{"compound": "orthorhombic lithium caesium sulphate", "space_group": "Pnma", "measured": "volume = 16.19 Å³/atom (diffraction)", "method": "DFT (r2SCAN)", "atomic volume [Å³/atom]": 16.1}